DFT results

Formula & Symmetry & System & Theory & Remark & Result & expt. \\
\hline
Au$_{2}$In & Pnma & - & DFT (r2SCAN) & - & electronic DOS in a window of about ±0.4 eV centered on the Fermi energy 0.274 states/eV per atom & - \\
Ni3AuSn2 & P63/mmc & +0.75% biaxial strain in the (0001) plane & vdW-DF2 & - & electronic DOS in a window of about ±0.4 eV centered on the Fermi energy 0.545 states/eV per atom & - \\
Mg2Cu3Si-type Mn$_{2}$Co$_{3}$Ge & - & -1.5% biaxial strain in the (11-20) plane & DFT-PBEsol & - & electronic DOS in a window of about ±0.4 eV centered on the Fermi energy 1.183 states/eV per atom; spin polarization P close to the Fermi level -29.53 %; maximum spin magnetic moment on a single atom 3.280 μ_B; ΔE vs. the undeformed cell 3.773 meV per atom; average in-plane stress (σ$_{xx}$ + σ$_{yy}$)/2 (tensile > 0) -4.033 GPa & - \\
Ta4CoNi & Cccm & - & DFT (r2SCAN) & - & electronic DOS in a window of about ±0.4 eV centered on the Fermi energy 0.845 states/eV per atom; relative energy vs. Cmme ordering -3.049 meV per atom & - \\
Hf$_{3}$C$_{2}$Sb & P6$_{3}$/mmc & - & DFT (r2SCAN) & - & electronic DOS in a window of about ±0.4 eV centered on the Fermi energy 0.323 states/eV per atom & - \\
Hf$_{3}$NbC$_{2}$Si$_{2}$ & P$\bar{3}$m1 & P-3m1 order with 0% unlike pairs & DFT (r2SCAN) & - & electronic DOS in a window of about ±0.4 eV centered on the Fermi energy 0.343 states/eV per atom & - \\
Ni$_{7}$Ge$_{2}$Si$_{2}$ & P3m1 & at 9 GPa & DFT-PBEsol & - & electronic DOS in a window of about ±0.4 eV centered on the Fermi energy 0.485 states/eV per atom & - \\
CaCu4SbAs & Cmmm & at 6 GPa & DFT (r2SCAN) & - & electronic DOS in a window of about ±0.4 eV centered on the Fermi energy 0.208 states/eV per atom & - \\
Heusler YPd$_{2}$Bi & - & - & WC & - & electronic DOS in a window of about ±0.4 eV centered on the Fermi energy 0.345 states/eV per atom & - \\
TaNb6WC4 & P3m1 & at 8 GPa & DFT (LDA) & - & electronic DOS in a window of about ±0.4 eV centered on the Fermi energy 0.454 states/eV per atom & - \\
VPd4Au3 & Fmmm & -3% biaxial strain in the (001) plane, other dimensions held & DFT (r2SCAN) & doubtful: the cells may be in different spin or electronic states, so their differences needn't come from the stated change & electronic DOS in a window of about ±0.4 eV centered on the Fermi energy 0.684 states/eV per atom; maximum spin magnetic moment on a single atom 1.838 μ_B; ΔE vs. the undeformed cell 32.85 meV per atom; average in-plane stress (σ$_{xx}$ + σ$_{yy}$)/2 (tensile > 0) -12.62 GPa & - \\
Zr$_{4}$Ti$_{4}$CuAg$_{3}$ & I4mm & - & DFT (r2SCAN) & - & electronic DOS in a window of about ±0.4 eV centered on the Fermi energy 0.835 states/eV per atom & - \\
BaIn & Cmcm & - & hybrid DFT (HSE06) & doubtful: it relaxed to a cell whose proportions differ from the given one's by over 8% & electronic DOS in a window of about ±0.4 eV centered on the Fermi energy 0.672 states/eV per atom; relative energy vs. the P$\bar{1}$ polymorph 31.63 meV per atom & - \\
Ni$_{2}$Mo$_{3}$O$_{8}$ & P6$_{3}$mc & +2% biaxial strain in the (0001) plane, other dimensions held & DFT (r2SCAN) & doubtful: this method may have relaxed the cell to another structure than the given one & electronic DOS in a window of about ±0.4 eV centered on the Fermi energy 0.288 states/eV per atom; spin polarization P close to the Fermi level -58.93 %; maximum spin magnetic moment on a single atom 1.655 μ_B; ΔE vs. the undeformed cell 12.82 meV per atom; average in-plane stress (σ$_{xx}$ + σ$_{yy}$)/2 (tensile > 0) 9.150 GPa & unstrained Ni2Mo3O8 (hexagonal, polar honeycomb M2Mo3O8 type, P63mc): ordered moment = 1.47 μB (single crystal, for Ni, 2 K, single-crystal neutron diffraction) \\
Y$_{6}$TaO$_{12}$ & R$\bar{3}$ & - & DFT-PBEsol & - & electronic DOS in a window of about ±0.4 eV centered on the Fermi energy 0.550 states/eV per atom & - \\
Sc$_{2}$RuAu & P4$_{2}$/mmc & - & TASK & - & electronic DOS in a window of about ±0.4 eV centered on the Fermi energy 0.418 states/eV per atom & - \\
Ge$_{5}$Si$_{8}$C & R3m & -3% biaxial strain in the (0001) plane & GFN1-xTB (tight binding) & - & electronic DOS in a window of about ±0.4 eV centered on the Fermi energy 0.126 states/eV per atom; ΔE vs. the undeformed cell 23.64 meV per atom; average in-plane stress (σ$_{xx}$ + σ$_{yy}$)/2 (tensile > 0) -5.907 GPa & - \\